Calculations on LiOH·H2O (#12) with r2SCAN+rVV10 yield a computed electronic band gap of 5.47 eV.
Calculations on ordered Mg0.5Zn0.5S (#26) with r²SCAN yield a computed electronic band gap of 3.31 eV.
Calculations on Mo3InSe3 (#176) with r²SCAN yield a computed electronic band gap of 0.00 eV. Experiment gives Mo3InSe3 (P63/m) a band gap of 0 eV (a metal, no gap).
Calculations on Ta2AlO6 (#136) with r²SCAN yield a computed electronic band gap of 0.72 eV.
Calculations on Rh2YbGe2 (#139) with r²SCAN yield a computed electronic band gap of 0.00 eV.
With r²SCAN, we obtain for Rb3Lu(PO4)2 (P-3m1) a computed electronic band gap of 5.55 eV.
With r2SCAN+U, we obtain for CrIn2F6 (#2) a computed electronic band gap of 1.66 eV.
Calculations on vanadium(V) oxide (#62) with r2SCAN+rVV10 yield a computed electronic band gap of 2.90 eV. When V2O5 (phase not stated) is measured, the optical gap is 2.2 eV (undoped).
Calculations on bismuth scandate (#62) with r²SCAN yield a computed electronic band gap of 3.38 eV.
Calculations on AgMgS2O8 (#14) with r²SCAN yield a computed electronic band gap of 0.85 eV.
Calculations on AlCdCl4 (#2) with r2SCAN+rVV10 yield a computed electronic band gap of 3.33 eV.
With r²SCAN, we obtain for NaBH4 (P42/nmc) a computed electronic band gap of 6.84 eV.
Calculations on silver(I) tetrafluoroborate (#62) with r²SCAN yield a computed electronic band gap of 3.70 eV.
With r2SCAN+U, we obtain for PtMnAsO6 (#15) a computed electronic band gap of 0.00 eV.
With r²SCAN, we obtain for NaHSO4 (P21/c) a computed electronic band gap of 6.46 eV.
With r²SCAN, we obtain for Ru4ScB4 (#142) a computed electronic band gap of 0.00 eV. Experiment gives it a band gap of 0 eV (a metal, no gap).
Calculations on Li5NBr2 (#71) with r²SCAN yield a computed electronic band gap of 2.73 eV.
Calculations on PbInRh3S2 (#166) with r²SCAN yield a computed electronic band gap of 0.00 eV.
Calculations on YNaSe2 (#166) with r2SCAN+rVV10 yield a computed electronic band gap of 2.22 eV.
With r²SCAN, we obtain for zincblende indium nitride a computed electronic band gap of 0.00 eV. Measurements on it find a band gap of 0.61 eV (zincblende, direct).
Calculations on Cs2Pt3S4 (Fmmm) with r2SCAN+rVV10 yield a computed electronic band gap of 1.78 eV.
With r²SCAN, we obtain for Sr2Ag2ZrS5 (C2/m) a computed electronic band gap of 0.61 eV.
With r²SCAN, we obtain for Ca2ZnPN (P21/m) a computed electronic band gap of 1.18 eV.
Calculations on BiMo2O10 (#11) with r2SCAN+rVV10 yield a computed electronic band gap of 1.62 eV.
With r²SCAN, we obtain for CaSiP2 (P41212) a computed electronic band gap of 1.28 eV.
Calculations on CsCl-type RuHf with r²SCAN yield a computed electronic band gap of 0.00 eV.
With r²SCAN, we obtain for NaAgO (I4/mmm) a computed electronic band gap of 1.58 eV.
With r²SCAN, we obtain for HfKCsO3 (#63) a computed electronic band gap of 4.29 eV.
Calculations on NaCl-type PaAs with r²SCAN yield a computed electronic band gap of 0.00 eV.
With r²SCAN, we obtain for C15 Co2Ti (#227) a computed electronic band gap of 0.00 eV.
With r2SCAN+U+rVV10, we obtain for O3-nickel dioxide a computed electronic band gap of 1.56 eV.
Calculations on cubic double perovskite lead scandium tantalate with r²SCAN yield a computed electronic band gap of 3.07 eV.